Calculated properties

Q: What does DFT-PBEsol give for Cu1 Na2 O2 Rb1 (I4/mmm, No. 139)?
A: The mean atomic volume is 16.8 Å³/atom.

Q: What does DFT (LDA) give for O6 Ru1 Sc1 Sr2 (Fm-3m, No. 225) (remark: not the ground state; doubtful)?
A: The mean atomic volume is 12.2 Å³/atom.

Q: What does DFT (r2SCAN) give for Al2 As1 B1 P2 (I-4m2, No. 119)?
A: The mean atomic volume is 18.1 Å³/atom.

Task: estimate the r2SCAN+D3(BJ)-ATM result for InGa3P2Sb2 (P3m1).
Answer: mean atomic volume 25.5 Å³/atom

Task: estimate the r2SCAN+rVV10 result for C1 Hf3 N2 V1 (I4mm, No. 107).
Answer: mean atomic volume 12.6 Å³/atom

Task: estimate the SOGGA result for Pb1 Se5 Sn4 (I4/m, No. 87) (pressurized to 8 GPa).
Answer: mean atomic volume 23.5 Å³/atom

Q: What does optB86b-vdW give for Ca2 Hg1 N1 Sb1 (P4/mmm, No. 123)?
A: The mean atomic volume is 21.7 Å³/atom.

Task: estimate the DFT (r2SCAN) result for Cd4 S1 Te4 Zn1 (R3m, No. 160).
Answer: mean atomic volume 31.8 Å³/atom

Task: estimate the rev-vdW-DF2 result for Pt1 S2 Se2 Ti1 (P-3m1, No. 164) (pressurized to 6 GPa).
Answer: mean atomic volume 18.3 Å³/atom

Q: What does GFN1-xTB (tight binding) give for As1 Ga4 N3 (P3m1, No. 156) (+1.5% isotropic strain within the (10-10) plane)?
A: The mean atomic volume is 15.9 Å³/atom.

Q: What does hybrid DFT (HSE06) give for Al1 Ga2 In2 P5 (Imm2, No. 44)?
A: The mean atomic volume is 22.4 Å³/atom.

Task: estimate the PET-OMat-S (machine-learned potential) result for Cu4 In1 Mn1 (F-43m, No. 216).
Answer: mean atomic volume 14.1 Å³/atom

Task: estimate the DFT (r2SCAN) result for Sn2Si7C (R3m) (+1.5% biaxial strain in the (0001) plane).
Answer: mean atomic volume 21.1 Å³/atom

Task: estimate the DFT (LDA) result for Sb2Se2Te (R-3m).
Answer: mean atomic volume 27.1 Å³/atom
As measured, Sb2Se2Te (R3m) has a volume of 28.79 Å³/atom (diffraction).

Task: estimate the OFR2 result for Ba2AsTaO6 (Fm-3m).
Answer: mean atomic volume 14.1 Å³/atom

Task: estimate the DFT-PBEsol result for AuIn2 (Fm-3m) (+0.5% biaxial strain in the (110) plane).
Answer: mean atomic volume 23.4 Å³/atom
Measurements on unstrained AuIn2 (Fm-3m) find a volume of 22.91 Å³/atom (diffraction).

Q: What does AM05 give for ordered AgBr0.5Cl0.5 (Cmmm, No. 65)?
A: The mean atomic volume is 29.2 Å³/atom.

Q: What does DFT (r2SCAN) give for Th2N2BrCl (P4mm)?
A: The mean atomic volume is 20.6 Å³/atom.

Q: What does AM05 give for Cu3 O1 (P-31m, No. 162) (pressurized to 6 GPa)?
A: The mean atomic volume is 10.2 Å³/atom.

Task: estimate the hybrid DFT (HSE06) result for C1 Si1 (Imm2, No. 44).
Answer: mean atomic volume 10.8 Å³/atom
In the lab, C1 Si1 (R3m) shows a volume of 10.33 Å³/atom (diffraction).

Q: What does DFT (r2SCAN) give for rhombohedral LaFeO3 (R-3c, No. 167)?
A: The mean atomic volume is 12.2 Å³/atom.
In the lab, LaFeO3 (Pnma) shows a volume of 12.14 Å³/atom (275 K, diffraction).

Q: What does hybrid DFT (HSE06) give for Ce1 Fe1 Ge3 (I4mm, No. 107)?
A: The mean atomic volume is 17.5 Å³/atom.

Q: What does GAM give for Bi2 O2 Se1 (I4/mmm, No. 139) (uniaxial strain ∥ [100]: +1%)?
A: The mean atomic volume is 20.3 Å³/atom.
Experimentally, unstrained Bi2 O2 Se1 (I4/mmm) has a volume of 18.49 Å³/atom (diffraction).

Task: estimate the DFT (r2SCAN) result for Ge1 Mo1 Si3 W1 (Amm2, No. 38).
Answer: mean atomic volume 13.8 Å³/atom